Calculated properties

MEAM (force field) gives the (311) face of Pd (10.5 Å thin film) an E_surf of 1.7 J/m2. Measurements on Pd (fcc, Fm-3m) find a mean surface energy of 2.1 J/m².
PBE predicts that the (001) surface of NaBiO2 (space group P21/m) (12.9 Å film) (remark: doubtful: the cells may differ in a second way, such as a distortion that only some of them made, so their differences needn't come from the stated change) has an E_vac − E_CBM of 2.2 eV.
HSE06@PBE predicts that the (112̄0) face of AlBNP (space group P3m1) (7.9 Å thin film) has a computed energy gap of 2.5 eV.
PBEsol predicts that the (11-20) surface of Mn2SSe (space group P3m1) (6.0 Å film) (remark: not the ground state) has a net magnetization of 2.2 μ_B/atom.
PW91 gives PdAgCuIn (space group P3m1) (remark: doubtful: it includes the strain energy of another functional's geometry) a formation enthalpy of 0.0 eV atom⁻¹.
vdW-DF2 gives CoNi₂Cl₅Br (space group Cm) an atomic volume of 23 Å3/atom.
PBEsol gives neutral antisite C on the Si sublattice in NbSiC₂ (space group P3m1) (36-atom host supercell) an avg. 1NN radial relaxation around the defect (+ outward, − inward) of -0.260 Å and a displacement d_max of the most displaced host atom of 0.381 Å.
PBEsol predicts that the (110) face of CsNaAu₂ (space group P4/mmm) (11.1 Å thin film) has a DOS near E_F (about ±0.2 eV) of 0.090 states/eV per atom.
PBE gives an As atom occupying a Se lattice site (10-fold site) in a sheet of PdTa₂S₄Se₂ (25% As-doped) a DOS near E_F (about ±0.4 eV) of 0.239 states/eV per atom.
PBEsol predicts that a Ti atom occupying a Ga lattice site in InGaAl₂N₄ (space group P4̄2m) (site fraction 1/4) has a substitution energy of -0.6 eV.
PBE gives rocksalt ScN (space group Fm3̄m) a B_0 of 199 GPa. Experimentally, it has a bulk modulus of 221 GPa (powder, synchrotron XRD in a diamond anvil cell to 53.9 GPa).
PBEsol gives the (100) surface of In3PAs2 (space group Imm2) (4.3 Å film) an E_surf of 0.5 J/m2.
MACE-MPA-0 (machine-learned potential) predicts that Si₅Ge₃ (space group P4̄3m) has a transverse sound velocity v_t of the polycrystalline aggregate of 3.566 km s⁻¹ and a θ_D from the mean sound velocity of 425.2 K.
PET-OMAD-S (machine-learned potential) gives Ti2Zn5Rh (space group I4/mmm) (remark: doubtful: the cell and its end members may not have kept one structure) a ΔE_mix vs. Pm3̄m TiRh₃ and Pm3̄m TiZn₃ of 18.08 meV/atom.
PBEsol gives TiNbCo₂ (space group P4/mmm) a net magnetization of 0.6 μ_B/atom.
PBEsol predicts that Cd substituting for Zn in MgZnTe2 (space group P-4m2) (1 in 8) has a computed maximum gap around the Fermi energy of 1.521 eV and a computed E_LUMO − E_HOMO of 1.521 eV.
PBE predicts that HfTiSi4 (space group Amm2) (under -2.4% of biaxial strain in the (010) plane (on the ordered crystal's own axes)) has an a-axis lattice constant of 3.530 Å, a b lattice parameter of 3.676 Å and a unit-cell parameter c of 13.79 Å.
rev-vdW-DF2 predicts that Fe substituting for Mo (next to 6 Se) in NbMoSSe3 (space group P3m1) (1 in 6) has a DOS near E_F (about ±0.4 eV) of 0.516 states/eV per atom, a spin polarization near the Fermi level of 8.94 %, a net spin magnetic moment per cell of 1.109 μB and a maximum local spin moment of 1.033 μB.
PBE predicts that InGaTe₂ (space group I222) has an atomic volume of 31 Å3/atom.
r2SCAN gives a P atom occupying a Te lattice site in a sheet of PtTe₂ (7.14% P-doped) an IP of 4.8 eV.
PBE predicts that the (010) face of BaSr (space group Cmmm) (6.7 Å thin film) has a workfunction of 2.5 eV.
optB88-vdW predicts that Pb substituting for Ge (next to 4 Pd and 5 Pt) in PdPtGe (space group Cm) (1 in 9) has a DOS near E_F (about ±0.4 eV) of 0.254 states/eV per atom.
PBEsol gives the (100) face of PtBi₂ (space group I4/mmm) (6.8 Å thin film) a computed energy gap of 0.0 eV. In experiments on bulk PtBi2 (Pa-3), the band gap is 0 eV (a metal, no gap).
PBE+D3(BJ) predicts that an ultrathin sheet of In₃GaTe₂Se₂ (space group Cm) (1-layer slab) has a cleaving energy of 0.3 J/m2.